Simulation summary

We ran M08-SO on MgAg2SiTe4 [I-42m] and found that its calculated smallest direct gap is 3.009 eV.

When SrInGaO4 [Imma] (using the BaInGaO4 cell parameters) is calculated with evGW0@r2SCAN, the calculated smallest direct gap is 3.226 eV.

When SrMgZnF6 [P312] (+1% (0001) biaxial strain) is calculated with vdW-DF, the calculated smallest direct gap is 5.899 eV.

When InAl6P2As5 [Imm2] is calculated with SG4, the calculated smallest direct gap is 1.150 eV.

Experimentally, unstrained LaAlO3 (rhombohedral perovskite, R-3c) has a band gap of 5.5 eV (single crystal, 300 K, VUV optical absorption). We ran BLYP on LaAlO3 [Pm-3m] (using the LaGaO3 cell parameters) and found that its calculated smallest direct gap is 3.648 eV.

When n-decane (C10H22) (at 1 GPa) is calculated with rVV10, the calculated smallest direct gap is 6.660 eV.

Experimentally, Cu2SiS3 (Cc) has a band gap of 2.56 eV (powder). When monoclinic Cu2SiS3 is calculated with HSE, the calculated smallest direct gap is 2.517 eV and the hole mass (harmonic mean over directions) is 0.761 m_e.

When RbKCsP [P63mc] is calculated with HSE, the calculated smallest direct gap is 0.682 eV.

When C4H5N2O3P [P21/c] (at 3 GPa) is calculated with AK13, the calculated smallest direct gap is 2.646 eV.

When Al5B2P2As5 [R3m] (+3% (0001) biaxial strain) is calculated with SCAN, the calculated smallest direct gap is 0.548 eV.

In the lab, unstrained Kr (solid, Fm-3m) shows a band gap of 11.61 eV. We ran rVV10 on Kr [Fm-3m] (+1% (111) biaxial strain) and found that its calculated smallest direct gap is 6.736 eV.

When SiSe2 [I4/mcm] is calculated with HSE06+D3, the calculated smallest direct gap is 2.907 eV and the hole mass (harmonic mean over directions) is 1.733 m_e.

In the lab, N2 (Pa-3) shows an optical gap of 8.5 eV (film, 6 K, VUV absorption). We ran QSGW on N [Cmcm] (at 4.5 GPa) and found that its calculated smallest direct gap is 13.29 eV.

When KTaO3 (Pm-3m) is measured, the smallest direct gap is 4.35 eV (single crystal, spectroscopic ellipsometry). When KTaO3 [Pm-3m] is calculated with LDA (VWN), the calculated smallest direct gap is 2.687 eV.

We ran HSE06+D3 on ScBr2I [C2/m] (+2.4% biaxial strain in the (001) plane) and found that its calculated smallest direct gap is 3.937 eV, its hole mass (harmonic mean over directions) is 0.838 m_e, its energy relative to the unstrained cell is 5.002 meV/atom and its mean in-plane stress, positive in tension is 0.978 GPa.

We ran evGW0@r2SCAN on Cs2TiI3Cl3 [Fmm2] and found that its calculated smallest direct gap is 3.744 eV.

We ran DFT-LDA on SnH2F2 [C2/c] (at 1 GPa) and found that its calculated smallest direct gap is 4.925 eV.

When SiH3F [P21/c] is calculated with r2SCAN+D3(BJ) (remark: doubtful: the differences between the cells may be largely numerical noise or rounding), the calculated smallest direct gap is 6.643 eV.

When RbK5P2 [P3m1] is calculated with PBEsol+D3(BJ), the calculated smallest direct gap is 0.470 eV.

We ran HSE06+D3(BJ) on C20H10Cl8O4 [P-1] and found that its calculated smallest direct gap is 3.128 eV and its hole mass (harmonic mean over directions) is 2.453 m_e.

We ran TASK on PbCd2ZnSe4 [Pm] and found that its calculated smallest direct gap is 2.384 eV.

When Lu3Ga2Al2N7 [R3m] is calculated with r2SCAN+SOC, the calculated smallest direct gap is 1.485 eV.

We ran DSH on NbPO5 [P4/nmm] and found that its calculated smallest direct gap is 6.695 eV.

When Zr2N2Te [Immm] (+2% biaxial strain in the (001) plane) is calculated with r²SCAN, the calculated smallest direct gap is 0.792 eV.

When TlInCdGeSe4 [I222] is calculated with HSE, the calculated smallest direct gap is 0.788 eV.

We ran HSE06@PBE on cubic K2SnCl6 [Fm-3m] (-1% (001) biaxial strain) and found that its calculated smallest direct gap is 3.711 eV.

We ran r²SCAN on HgZn4S2Se3 [R3m] (-2.4% biaxial strain in the (10-10) plane, other dimensions held) and found that its calculated smallest direct gap is 1.355 eV.

When CdZnSnO4 [Pmma] (-3% uniaxial deformation along [001]) is calculated with HSE06@PBE, the calculated smallest direct gap is 2.157 eV.

When Ga5Al3TeSe7 [P3m1] (at 1.5 GPa) is calculated with TASK, the calculated smallest direct gap is 1.598 eV.

We ran DFT-LDA on As2TeSeBr2 [Pm] and found that its calculated smallest direct gap is 0.925 eV.

When InGaAl8As4P6 [Pm] (-1.5% (001) biaxial strain) is calculated with GLLB-SC, the calculated smallest direct gap is 2.226 eV.

When Hg2ZnSeTe2 [P3m1] (at 4 GPa) is calculated with r2SCANh, the calculated smallest direct gap is 0.268 eV.